{"formula": "1T-HfS2", "xc": "HSE06+D3(BJ)", "theoretical energy gap [eV]": 1.8, "measured": "band gap 2.06 eV (20 K, transmittance and thermoreflectance)"}
{"formula": "rhombohedral Ca2Co3Ag", "sg": "R-3m", "xc": "WC", "near-Fermi-level density of states (DOS, window half-width ≈ 0.2 eV) [states/eV per atom]": 0.807, "DOS spin polarization near EF [%]": -54.96, "max. atomic spin moment ms [μB]": 1.439}
{"formula": "Cs2TiBr4Cl2", "sg": "I4/mmm", "xc": "GGA-PBEsol", "elastic tensor component C33 [GPa]": 18.02, "elastic tensor component C44 [GPa]": 7.61, "Poisson's ratio νH in the Hill approximation": 0.270, "longitudinal sound speed in the polycrystalline material [km/s]": 2.189, "vt (polycrystal) [km/s]": 1.230, "elastic Debye temperature θD [K]": 128.1}
{"formula": "tetragonal Rb2MoCl4Br2", "sg": "I4/mmm", "xc": "r²SCAN", "magnetic moment [μ_B/atom]": 0.2}
{"formula": "trigonal GaAl2NP2", "sg": "P3m1", "case": "+1% biaxial strain parallel to (0001)", "xc": "HSE", "volume per atom [Å³ per atom]": 17}
{"formula": "Co3Si", "sg": "P63/mmc", "case": "-1.2% uniaxial strain along [0001]", "xc": "HISS", "near-Fermi-level density of states (DOS, window half-width ≈ 0.2 eV) [states/eV per atom]": 0.430, "E_strained − E_unstrained [meV/atom]": 2.387, "tension-positive uniaxial stress [GPa]": -6.350}
{"formula": "cubic MgSc2O4", "sg": "Fd-3m", "xc": "DFT-LDA", "remark": "doubtful: it includes the strain energy of another functional's geometry", "enthalpy of formation [eV/atom]": -3.7}
{"formula": "rhombohedral KNbO3", "case": "+2% biaxial strain parallel to (11-20)", "xc": "r²SCAN", "E_strained − E_unstrained [meV/atom]": 7.445, "mean in-plane stress σ∥ (positive = tensile) [GPa]": 4.367}
{"formula": "Zr2SiSb3", "sg": "P-4m2", "xc": "MS2", "volume per atom [Å³ per atom]": 22}
{"formula": "B2 RuAl", "sg": "Pm-3m", "case": "-3.6% uniaxial strain along [001], other dimensions held", "xc": "r2SCAN+SOC", "near-Fermi-level density of states (DOS, window half-width ≈ 0.2 eV) [states/eV per atom]": 0.702, "average Fermi velocity [10⁵ m/s]": 6.052, "orientationally averaged unscreened plasma frequency [eV]": 8.145, "basal-plane Drude plasma energy ħω_p [eV]": 8.090, "ωp ∥ c [eV]": 8.254, "mean ρ0 × λ over crystal directions [10⁻¹⁶ Ω m²]": 5.580}
{"formula": "orthorhombic Au6Sn2BiSb3", "sg": "Amm2", "xc": "r²SCAN", "theoretical density [g/cm^3]": 11.68, "average nearest-neighbor distance [Å]": 2.815, "lattice parameter along the a axis [Å]": 5.727, "length of lattice vector b [Å]": 5.724, "c lattice constant [Å]": 17.30, "average distance d_avg from Sb to the 6 nearest atoms [Å]": 2.855}
{"formula": "Cd2Zn3S2Se3", "sg": "R3m", "case": "+1% biaxial strain in the (11-20) plane", "xc": "PET-OMAD-S (machine-learned potential)", "volume per atom [Å³ per atom]": 24}